DFT results

DFT (r2SCAN) predicts that trigonal Mn5 Te8 [P-3m1, No. 164] has a magnetic moment of 1.47 μB per atom.
r²SCANh gives Li6NCl3 [R3m] a calculated E_gap of 2.36 eV.
DFT (r2SCAN) predicts that tetragonal In1 Lu1 [P4/mmm, No. 123] has a modulus of elasticity in shear of 35 GPa and a Young's modulus (Y) of 90 GPa.
As measured, SrTa2O6 (Pnma) has a band gap of 4.4 eV (powder, diffuse-reflection absorption spectroscopy). RPBE predicts that tetragonal strontium metatantalate [P4/mmm, No. 123] (compare: structure) has an Eg (RPBE) of 2.21 eV.
G0W0@r²SCAN predicts that K2BeICl3 [P21] has a calculated smallest vertical QP gap minus fundamental QP gap (G₀W₀ without e–h interaction) of 0.02 eV.
G0W0@r²SCAN predicts that orthorhombic Ac1 La1 Lu2 Te6 [Amm2, No. 38] has a smallest direct quasiparticle gap from G0W0 on top of r2SCAN of 1.57 eV and a minimum direct gap minus fundamental gap from G0W0 on top of r2SCAN of 0.49 eV.
r²SCAN+D3 predicts that tetragonal Cl2 Hg4 Pt1 [I4/mcm, No. 140] has a formation energy of -0.28 eV atom⁻¹.
Experimentally, Hf1 Pb1 S3 (Pnma) has a volume of 23.40 Å³/atom (diffraction). DFT (r2SCAN) predicts that orthorhombic Hf1 Pb1 S3 [Pnma, No. 62] has a volume of 24.3 Å³/atom.
r²SCAN+U gives Ba3BiMnF5 [P4/nmm] a maximum local magnetic moment of 4.47 Bohr magnetons, a magnetization of 0.00 T and an energy of the lowest non-ferromagnetic order relative to the ferromagnetic state of -212 meV per magnetic atom.
In experiments on Si3O5(OH)2 (silhydrite), the refractive index is 1.466 (at 589 nm, mean index). r²SCAN, of the electrons alone, at long wavelengths gives Si3O5(OH)2 [C2] an optical refractive index of 1.518 and a birefringence Δn of 0.027.
r²SCAN+U predicts that orthorhombic Al1 B1 Ni1 O4 [Imma, No. 74] has a volume of 7.8 Å³/atom.
In the lab, Mg(OH)2 (P-3m1) shows a density of 2.4 g/cm³ (brucite). vdW-DF-cx gives brucite MDH a mass per unit volume of 2.41 g/cc and a formation energy ΔEcp relative to the most competing phases of -14 meV per atom.
DFT (r2SCAN) predicts that monoclinic Br6 Na2 Zr1 [P21/c, No. 14] has a magnetic moment of 0.00 μB per atom.
BEEF-vdW gives hexagonal In1 Ni1 [P6/mmm, No. 191] a magnetic moment of 0.00 μB per atom.
DFT (r2SCAN) gives hexagonal strontium monoxide [P63/mmc, No. 194] a magnetic moment of 0.00 μB per atom.
In experiments on Ag2Se (P212121), the band gap is 0.08 eV (293 K). HSE06 with 35% exact exchange gives Ag2Se [Cmcm] (share: 35) an Eg (HSE06, α = 35%) of 1.37 eV.
hybrid DFT (HSE06) gives orthorhombic Cd1 O2 Sr1 [Pmmn, No. 59] a calculated E_gap of 2.92 eV.
DFT (r2SCAN) gives monoclinic La2 Li1 O6 Ta1 [P21/c, No. 14] a mass per unit volume of 7.21 g/cc, a formation energy ΔEcp relative to the most competing phases of 3 meV per atom and an atomization energy per atom of 6.84 eV atom⁻¹.
r²SCAN linear response, mean field gives orthorhombic Cs1 Fe1 O2 [P212121, No. 19] a Néel temperature in the mean-field approximation (linear response) of 1652 K.
Measurements on LiBeF3 (phase not stated) find a formation enthalpy of -1632.6 kJ/mol, or -3.3842 eV/atom. a learned potential, on a structure that the potential relaxed and DFT didn't predicts that tetragonal lithium trifluoroberyllate [I41/a, No. 88] has a volume of the MLFF-optimized structure without DFT optimization of 8.54 Å³/atom, a MLIP formation energy (MLIP-relaxed structure, no DFT relaxation) of -3.366 eV atom⁻¹ and an energy relative to competing phases from a machine-learning potential, on a geometry optimized with the potential but not with DFT of 78 meV per atom.
r²SCAN+rVV10 gives Ba3Si6O12N2 [P-3] a magnetic moment of 0.00 μB per atom.
DFT (r2SCAN) gives tetragonal Ba2 Cu8 S7 [I-4m2, No. 119] a magnetic moment of 0.00 μB per atom.
r²SCAN+rVV10 gives HfCl2F2 [I4/mmm] a mass per unit volume of 4.01 g/cc and an atomization energy per atom of 5.26 eV atom⁻¹.
PBEsol+DMFT at 600 K with a fixed double counting predicts that orthorhombic Co4 Ge4 Mg3 [Immm, No. 71] (double counting: fixed, kelvin: 600) has a proportion of states on the magnetic ions at the poorer edge of the DMFT band gap, defined as 0 if the gap is absent or set by a broad band of 0.0 %.
DFT (r2SCAN) gives cubic Lu1 O6 Ra2 Ta1 [Fm-3m, No. 225] a magnetic moment of 0.00 μB per atom.
DD-RSH-CAM predicts that wurtzite magnesium monosulfide [P63mc, No. 186] has a calculated difference between the lowest direct and fundamental band gaps (E_dir − Eg) in DD-RSH-CAM of 0.00 eV.
DFT (r2SCAN) predicts that hexagonal Hf5 Sb3 Zn1 [P63/mcm, No. 193] has a volume of 20.2 Å³/atom.
PBEsol+DMFT at 600 K with a fixed double counting gives monoclinic Co1 Pt2 Se4 [C2/m, No. 12] (double counting: fixed, kelvin: 600) a proportion of states on the magnetic ions at the poorer edge of the DMFT band gap, defined as 0 if the gap is absent or set by a broad band of 0.0 %.
DFT (r2SCAN) predicts that MnAl2C2 [P2/c] has a mass per unit volume of 3.87 g/cc and an atomization energy per atom of 5.11 eV atom⁻¹.
r²SCAN+U gives tetragonal Co1 Li1 O4 Sb1 [P4122, No. 91] a volume of 11.1 Å³/atom.
hybrid DFT (HSE06) gives hexagonal Cl1 K2 Lu1 Te2 [P63/mmc, No. 194] a calculated E_gap of 2.15 eV.
DFT (r2SCAN) predicts that tetragonal B2 Mo1 Zr2 [P4/mbm, No. 127] has a volume of 13.8 Å³/atom.